Computed values

Calculations on intermetallic Ag8Al (No. 139) with r²SCAN+SOC yield a volume per atom of 17 Å³ per atom.

With mBEEF, we obtain for BaPtSn3 (I4mm) a volume per atom of 27 Å³ per atom.

Calculations on Cd2ZnSeTe2 (No. 44) with Stillinger-Weber (force field) yield a volume per atom of 30 Å³ per atom.

With hybrid DFT (HSE06), we obtain for TiHfZr2 (P4/mmm) a volume per atom of 22 Å³ per atom.

With DFT (r2SCAN), we obtain for SrGa2S2Se2 (Cccm) a volume per atom of 26 Å³ per atom.

Calculations on TaW4 (R-3m) (-1% biaxial strain in the (11-20) plane) with DFT (r2SCAN) yield a volume per atom of 16 Å³ per atom.

With DFT-LDA, we obtain for TeBr3 (Cm) a volume per atom of 31 Å³ per atom.

Calculations on lanthanum(III) sulfide (No. 15) with DFT (PBEsol) yield a volume per atom of 30 Å³ per atom. Measurements on La2S3 (Pnma) find a volume of 25.78 Å³/atom (diffraction).

With DFT-LDA, we obtain for lanthanum yttrium lutetium oxide (LaY2LuO6) (No. 156) a volume per atom of 13 Å³ per atom.

With hybrid DFT (HSE06), we obtain for intermetallic InAlSn2 (No. 123) (remark: doubtful: it relaxed to a cell whose proportions differ from the given one's by over 8%) a volume per atom of 25 Å³ per atom.

Calculations on tantalum titanium indium boride (TaTi2InB) (No. 123) with r²SCAN+SOC yield a volume per atom of 16 Å³ per atom.

Calculations on hcp Ag (P63/mmc) with DFT (PBEsol) yield a volume per atom of 17 Å³ per atom. Experiment gives Ag (P63/mmc) a volume of 17.81 Å³/atom (diffraction).